Simulation summary

crystal  space group  theory  remark  computed band gap [eV]  measured
BeGaB3O7  Pnna  HSE06 hybrid DFT  -  6.38  -
CdZn2As2  #137  HSE06 hybrid DFT  -  0.73  -
YSbCl3  #147  HSE06 hybrid DFT  -  1.46  -
CaMgSnTe3  #156  r2SCAN+rVV10  -  0.99  -
bixbyite-type Al2O3  -  DD-r2SCANH  -  9.32  Al2O3 (α, R-3c): band gap 8.7 eV (single crystal)
La2IrO6  #14  HSE06 hybrid DFT  -  2.00  -
Na2ZnO2  P21/c  G0W0 with spin-orbit coupling  -  3.98  -
BaCu2ThS4  #12  r2SCAN meta-GGA  -  1.16  -
Pd8Au7In3  #38  HSE06 hybrid DFT  -  0.00  -
Sr4GeTe2  #122  HSE06 hybrid DFT  -  1.55  -
Pd4Pt3In  C2/m  r2SCAN meta-GGA  -  0.00  -
MgSnN2  #115  an optimally tuned hybrid with spin-orbit coupling  -  2.19  MgSnN2 (alloy, Fm-3m): band gap 2.3 eV
ScZr2Rh2  I4/mmm  r2SCAN meta-GGA  -  0.00  -
BaLaFeHfO6  Pc  HSE06 hybrid DFT  -  3.69  -
Ba6Sr3In2As6Te3  #39  HSE06 hybrid DFT  -  1.36  -
Pb15TcO16  I4mm  HSE06 hybrid DFT  -  1.05  -
Ti3GeN  #63  HSE06 hybrid DFT  -  0.00  -
Cu4Ga3AlTe8  #81  r2SCAN+rVV10  -  0.58  CuAl0.25Ga0.75Te2 (alloy, I-42d): band gap 1.34 eV (nanostructure)
Ca3AlAs3  #62  r2SCAN+rVV10  -  1.03  -
Sr7Ru2O12  #18  HSE06 hybrid DFT  -  2.50  -
Zn3PCl2F  #6  evGW0  -  2.99  -
ordered HgSe0.5S0.5  #115  HSE06 hybrid DFT  -  0.00  -
ScVO4  #12  HSE06 hybrid DFT  -  4.39  ScVO4 (I41/amd): optical gap 3.49 eV (77 K, lowest band of the luminescence excitation spectrum)
Si33C31  P-43m  DD-r2SCANH  -  1.98  -
AgZnInO3  #160  r2SCAN meta-GGA  -  0.95  -
Tl2Sn2S5  #15  HSE06 hybrid DFT  -  2.12  band gap 1.17 eV
YMoS3  #162  HSE06 hybrid DFT  -  2.15  -
Ba2CaO2I2  #139  DD-RSH-CAM with spin-orbit coupling  -  5.57  -
Tl2BaSiS4  #14  HSE06 hybrid DFT  -  3.06  -
ThP2S6  #84  HSE06 hybrid DFT  -  3.50  -
CaTbGe3  Pmmn  r2SCAN meta-GGA  4f levels left out  0.00  -
Cs2ZnSe2  #139  G0W0 with spin-orbit coupling  -  3.89  -